## Ba3HfTi2O9 (Pmm2)
PBE0 results
computed direct gap Eg,dir: 4.702 eV

## Ge3TiO8 (No. 12), in the Ge3SiO8 lattice
DFT (PBE) results
computed direct gap Eg,dir: 2.110 eV

## AlGaN2 (No. 156), at 7.5 GPa
DFT (PBE) results
computed direct gap Eg,dir: 3.066 eV

## Al2GaSb3 (No. 44)
GW (G0W0@PBE) results
computed direct gap Eg,dir: 1.649 eV

## GaB2As3 (No. 156)
HSE06 hybrid DFT results
computed direct gap Eg,dir: 1.304 eV

## Ge2COS (No. 9)
DFT (PBE) results
computed direct gap Eg,dir: 1.627 eV

## Pb6SSe3Te2 (No. 156)
HSE03 results
computed direct gap Eg,dir: 0.661 eV

## ZnCdMgO3 (No. 8), +3% (001) biaxial strain
HSE06@PBE results
computed direct gap Eg,dir: 2.235 eV

## marcasite-type ruthenium diantimonide, +1.2% (001) biaxial strain
SCAN results
remark: doubtful: the gap is so narrow that the bands may be crossed or inverted
computed direct gap Eg,dir: 0.566 eV
measured: unstrained RuSb2 (orthorhombic marcasite-type, Pnnm): smallest direct gap 0.79 eV (single crystal, along c, infrared reflectivity)

## HfSn2GeN4 (No. 8), [100]–[010] shear strain: +2.4%
DFT (PBE) results
computed direct gap Eg,dir: 1.728 eV

## Li2HfO3 (lithium hafnate) (No. 12), +1% (001) biaxial strain
GW (G0W0@PBEsol) results
computed direct gap Eg,dir: 6.774 eV

## 2H-MoTe2 (P63/mmc), -2% uniaxial strain along [11-20]
HSE06@PBE results
computed direct gap Eg,dir: 1.477 eV
measured: MoTe2 (P63/mmc): smallest direct gap 1.06 eV (roughly, as the A exciton's energy, at an unstated temperature, by spectroscopic ellipsometry, on exfoliated multilayer flakes)

## Pb4S3Se (No. 65), +3% (001) biaxial strain
TASK results
computed direct gap Eg,dir: 1.521 eV

## zincblende SiGe, at 6 GPa
HSE06@PBE results
computed direct gap Eg,dir: 3.286 eV

## SrIBr (strontium bromide iodide) (No. 129), at 1.5 GPa
GW (G0W0@PBE) results
computed direct gap Eg,dir: 4.904 eV
measured: SrIBr (Pnma) at ambient pressure: optical gap 5.7 eV (78 K)

## WMoS3Se (P3m1)
PBEsol0 results
computed direct gap Eg,dir: 2.340 eV

## InGa3N4 (P-4m2)
PBE+D3(BJ) results
computed direct gap Eg,dir: 1.014 eV
measured: In0.25Ga0.75N (alloy, wurtzite, P63mc): band gap 2.71 eV (film, spectroscopic ellipsometry)

## ScInSe3, nanosheet
DFT (PBEsol) results
computed direct gap Eg,dir: 2.000 eV

## AlInCu2O4 (No. 10)
GW (G0W0@PBE) results
computed direct gap Eg,dir: 2.395 eV

## AlTaO4 (aluminum tantalate) (No. 60), +2% uniaxial strain parallel to [010]
revTPSS results
computed direct gap Eg,dir: 3.381 eV

## Ga3LuO6 (R3)
DFT (PBE) results
remark: doubtful
computed direct gap Eg,dir: 2.848 eV

## In2Ga6Se5S3 (P3m1), -0.75% biaxial strain in the (0001) plane
r2SCAN+D3(BJ) results
computed direct gap Eg,dir: 1.280 eV

## SiGe5N8 (Pm), +1.5% uniaxial strain along [001], other dimensions held
DFT (PBEsol) results
computed direct gap Eg,dir: 2.281 eV

## HfAl2PbO6 (No. 123), at 6 GPa
DFT (PBE) results
computed direct gap Eg,dir: 3.126 eV

## In2GaAlAs4 (Pmm2)
HSE06 hybrid DFT results
computed direct gap Eg,dir: 1.125 eV

## 1T-HfSe2 (P-3m1)
DFT-LDA results
computed direct gap Eg,dir: 1.272 eV
measured: smallest direct gap 2.02 eV (1T, reflectivity)

## Ga2PAs (No. 8)
DFT (PBEsol) results
computed direct gap Eg,dir: 1.068 eV
measured: GaP0.5As0.5 (alloy, F-43m): smallest direct gap 2.04 eV (polycrystal, 1e+17 carriers per cm³, 300 K, electroreflectance)

## CdCl2 (R-3m), +2% uniaxial strain along [11-20]
DFT-LDA results
computed direct gap Eg,dir: 3.520 eV
measured: unstrained CdCl2 (R-3m): band gap 6.4 eV (single crystal, near-normal-incidence reflectance)

## Ge2SSe, nanosheet, biaxial in-plane strain ε = -1%
HSE06@PBE results
computed direct gap Eg,dir: 1.976 eV

## Al5AsSb4 (R3m), +1% biaxial strain in the (0001) plane
DFT (PBEsol) results
computed direct gap Eg,dir: 0.357 eV

## WZ indium phosphide, -2% (0001) biaxial strain
GW (G0W0@PBE) results
computed direct gap Eg,dir: 1.398 eV
measured: InP (P63mc): band gap 1.42 eV (nanostructure, 300 K, photoluminescence)

## Al3GaN4 (No. 156)
HSEsol results
computed direct gap Eg,dir: 4.473 eV
measured: Al0.75Ga0.25N (alloy, wurtzite, P63mc): band gap 5.25 eV (film, 300 K, deep-UV photoluminescence)